ZrGeO4 (#88) by revPBE -> volume per atom 10.9 Å³ per atom; vs experiment: volume = 10.41 Å³/atom (diffraction)
TbN (#225) by BEEF-vdW -> volume per atom 15.2 Å³ per atom; vs experiment: volume = 15.01 Å³/atom (diffraction)
Heusler Co2FeGe (Fm-3m) by AM05 -> volume per atom 11.2 Å³ per atom
BaCu2GeS4 (#152) by revPBE+D3 -> volume per atom 20.9 Å³ per atom; vs experiment: BaCu2GeS4 (P31): volume = 21.65 Å³/atom (diffraction)
TbInO3 (P63cm) by r2SCANh -> volume per atom 14.0 Å³ per atom; vs experiment: volume = 14.14 Å³/atom (273 K, diffraction)
zinc blende AlN by vdW-DF2 -> volume per atom 10.9 Å³ per atom; vs experiment: AlN (P63mc): volume = 10.43 Å³/atom (diffraction)
SrCrO4 (P21/c) by r2SCANh -> volume per atom 14.2 Å³ per atom; vs experiment: volume = 14.26 Å³/atom (diffraction)
cubic Laves phase ZrCo2 by vdW-DF3-opt2 -> volume per atom 13.3 Å³ per atom; vs experiment: volume = 13.89 Å³/atom (diffraction)
Cr5Ge3 (I4/mcm) by PET-OMat (a learned potential that was trained on PBE), at its own relaxed structure and not DFT's -> volume per atom 13.2 Å³ per atom
α-Zr by HSE06 hybrid DFT -> volume per atom 23.5 Å³ per atom; vs experiment: volume = 23.28 Å³/atom (diffraction)
InBr3 (#12) by PET-OMat (a learned potential that was trained on PBE), at its own relaxed structure and not DFT's -> volume per atom 37.7 Å³ per atom; vs experiment: volume = 30.33 Å³/atom (diffraction)
P2Se5 (#14) by PBE0 -> volume per atom 32.9 Å³ per atom; vs experiment: volume = 26.97 Å³/atom (295 K, diffraction)
1T-NiTe2 (P-3m1) by DFT-LDA -> volume per atom 21.3 Å³ per atom; vs experiment: volume = 22.94 Å³/atom (diffraction)
Sr2SnSe5 (#18) by BEEF-vdW -> volume per atom 28.8 Å³ per atom; vs experiment: volume = 26.99 Å³/atom (293 K, diffraction)
KBaB5O9 (#14) by HSE06 hybrid DFT -> volume per atom 12.7 Å³ per atom; vs experiment: volume = 12.29 Å³/atom (296 K, diffraction)
K2B4O7 (#2) by r2SCAN meta-GGA -> volume per atom 11.9 Å³ per atom; vs experiment: volume = 11.92 Å³/atom (diffraction)
IrGe (Pnma) by r2SCAN+D4 -> volume per atom 15.5 Å³ per atom; vs experiment: volume = 15.37 Å³/atom (diffraction)
crednerite CuMnO2 by BEEF-vdW -> volume per atom 12.2 Å³ per atom; vs experiment: volume = 11.38 Å³/atom (diffraction)
6H-perovskite Ba3ZnSb2O9 by PBE+D3 -> volume per atom 14.5 Å³ per atom; vs experiment: volume = 14.29 Å³/atom (diffraction)
antifluorite Rb2O (#225) by r2SCAN+rVV10 -> volume per atom 25.0 Å³ per atom; vs experiment: volume = 25.52 Å³/atom (diffraction)
X2-Y2SiO5 (#15) by r2SCAN0 -> volume per atom 13.2 Å³ per atom; vs experiment: volume = 13.32 Å³/atom (diffraction)
Sr (Fm-3m) by optB88-vdW -> volume per atom 52.0 Å³ per atom; vs experiment: volume = 56.32 Å³/atom (diffraction)
fcc Cs by revTPSS -> volume per atom 120.1 Å³ per atom; vs experiment: Cs (Im-3m): volume = 111.66 Å³/atom (78 K, diffraction)
Ni2ZrAl (Fm-3m) by vdW-DF-cx -> volume per atom 14.0 Å³ per atom
Ca4LaO(BO3)3 (Cm) by HSE06+D3 -> volume per atom 12.6 Å³ per atom; vs experiment: volume = 13.01 Å³/atom (diffraction)
EuMg2Sb2 (#164) by B3LYP -> volume per atom 30.9 Å³ per atom; vs experiment: volume = 29.49 Å³/atom (diffraction)
alpha-Li2IrO3 (#12) by HSE06 hybrid DFT -> volume per atom 9.1 Å³ per atom
B19 TiPd (Pmma) by DFT (PBEsol) -> volume per atom 15.1 Å³ per atom; vs experiment: TiPd (Pm-3m): volume = 16.08 Å³/atom (diffraction)
Li2WO3(TeO3) (P21/c) by BEEF-vdW -> volume per atom 12.9 Å³ per atom; vs experiment: volume = 12.21 Å³/atom (293 K, diffraction)
Ti2CS MAX phase by r2SCAN+rVV10 -> volume per atom 12.4 Å³ per atom; vs experiment: volume = 12.49 Å³/atom (diffraction)
MnPS3 (#12) by vdW-DF3-opt2 -> volume per atom 19.9 Å³ per atom
PbSiO3 (P2/c) by PET-OMATPES (a learned potential that was trained on r2SCAN), at its own relaxed structure and not DFT's -> volume per atom 14.9 Å³ per atom; vs experiment: volume = 14.79 Å³/atom (diffraction)